Q: What does PW91 give for TiVO$_{4}$ (No. 113) (remark: doubtful: it includes the strain energy of another functional's geometry)?
A: The formation energy from the elements is -2.8 eV/atom.

Task: estimate the PET-OMat-S (machine-learned potential) result for rocksalt lanthanum monotelluride.
Answer: formation energy from the elements -1.6 eV/atom
Experimentally, it has a formation enthalpy of -279.2 kJ/mol (298 K, Knudsen effusion mass spectrometry).

Task: estimate the PBE result for Ru$_{2}$CoNiSi$_{8}$ (No. 12).
Answer: formation energy from the elements -0.4 eV/atom

Q: What does r2SCAN+D4 give for a freestanding sheet of In$_{2}$SeS (No. 164) (thickness 1 layer)?
A: The formation energy from the elements is -0.7 eV/atom.

Task: estimate the PBE+D3(BJ) result for Sb4Se5S (Pmn21).
Answer: formation energy from the elements -0.3 eV/atom

Q: What does LDA give for Sn$_{14}$GeC (No. 216)?
A: The formation energy from the elements is 0.2 eV/atom.

Task: estimate the r2SCAN+rVV10 result for Bi$_{3}$SbS$_{2}$Te$_{3}$Se (No. 8).
Answer: formation energy from the elements -0.3 eV/atom

Q: What does PBE give for LiScS$_{2}$ (No. 166)?
A: The formation energy from the elements is -1.8 eV/atom.

Q: What does PBEsol give for Pd$_{3}$Ir$_{2}$PtGe$_{3}$ (No. 6)?
A: The formation energy from the elements is -0.3 eV/atom.

Task: estimate the PBEsol result for LaYO3 (P2/m).
Answer: formation energy from the elements -3.6 eV/atom

Q: What does rev-vdW-DF2 give for W$_{2}$SeTe$_{3}$ (No. 12)?
A: The formation energy from the elements is -0.2 eV/atom.

Task: estimate the MACE-MPA-0 (machine-learned potential) result for Mg3Zn2O5 (C2/m).
Answer: formation energy from the elements -2.3 eV/atom

Task: estimate the LDA result for HfZrC$_{2}$ (No. 123) (remark: doubtful: it includes the strain energy of another functional's geometry).
Answer: formation energy from the elements -1.0 eV/atom

Task: estimate the PBE result for Ge$_{5}$C$_{3}$ (No. 215).
Answer: formation energy from the elements 0.6 eV/atom

Task: estimate the MACE-MPA-0+D3(BJ) (machine-learned potential) result for MoSe2 (P21/m).
Answer: formation energy from the elements -0.6 eV/atom
In the lab, MoSe2 (P63/mmc) shows a formation enthalpy of -234.4 kJ/mol, or -0.8098 eV/atom (298 K, fluorine combustion calorimetry).

Q: What does r2SCAN give for Al10GaInAs12 (No. 38)?
A: The formation energy from the elements is -0.6 eV/atom.

Q: What does PBE give for YScN$_{2}$ (No. 12)?
A: The formation energy from the elements is -1.8 eV/atom.

Q: What does LDA give for NaBiSe$_{2}$ (No. 227) (remark: doubtful: it includes the strain energy of another functional's geometry)?
A: The formation energy from the elements is -0.8 eV/atom.

Task: estimate the PBE result for In$_{5}$AlN$_{4}$P$_{2}$ (No. 8).
Answer: formation energy from the elements -0.1 eV/atom

Task: estimate the PBE result for Cs2LiVS4 (Fddd).
Answer: formation energy from the elements -1.4 eV/atom

Task: estimate the r2SCAN+rVV10 result for Sn2S3Se (Pmc21) (remark: doubtful: it includes the strain energy of another functional's geometry).
Answer: formation energy from the elements -0.6 eV/atom

Task: estimate the PBE+D3(BJ) result for hawleyite (cadmium sulfide) (remark: doubtful: it includes the strain energy of another functional's geometry).
Answer: formation energy from the elements -0.7 eV/atom
Measurements on it find a formation enthalpy of -147.6 kJ/mol (powder, 298 K, oxide melt drop solution calorimetry).

Task: estimate the PBE result for GeSi$_{2}$C$_{2}$Sn (No. 156) (remark: doubtful: it includes the strain energy of another functional's geometry).
Answer: formation energy from the elements 0.5 eV/atom

Task: estimate the PBE+D3(BJ) result for In$_{2}$GaAlO$_{6}$ (No. 146) (remark: doubtful: it includes the strain energy of another functional's geometry).
Answer: formation energy from the elements -2.0 eV/atom

Q: What does PBE give for ZrTi$_{3}$N$_{4}$ (No. 65)?
A: The formation energy from the elements is -1.7 eV/atom.

Q: What does PBEsol give for TiCo6Ge6 (P6/mmm)?
A: The formation energy from the elements is -0.4 eV/atom.

Q: What does r2SCAN+D3(BJ) give for W3MoSe3S3Te2 (Pm)?
A: The formation energy from the elements is -0.6 eV/atom.

Q: What does AM05 give for SnSi$_{3}$Ge$_{4}$ (No. 215)?
A: The formation energy from the elements is 0.1 eV/atom.

Task: estimate the PET-OMat-S (machine-learned potential) result for TiTaSi$_{2}$ (No. 71).
Answer: formation energy from the elements -0.4 eV/atom

Q: What does PBEsol give for Ga$_{4}$PAs$_{2}$Sb (No. 8)?
A: The formation energy from the elements is -0.3 eV/atom.

Task: estimate the PBE result for RuPdSi$_{4}$ (No. 166).
Answer: formation energy from the elements -0.3 eV/atom

Task: estimate the r2SCAN+D3(BJ) result for VF$_{4}$ (vanadium tetrafluoride) (No. 14).
Answer: formation energy from the elements -3.1 eV/atom
Experiment gives it a formation enthalpy of -335.4 kcal/mol (298 K).